formula  symmetry  system  method  calculated lowest direct band-gap energy E_dir [eV]  measured
ordered Mg0.5Zn0.5O  Pmmn  +3% (100) biaxial strain  PBEsol  2.386  Mg0.5Zn0.5O (alloy, P63mc): band gap = 4.5 eV (film)
Ag2HgGeTe4  I-4  -  HSE06  0.574  -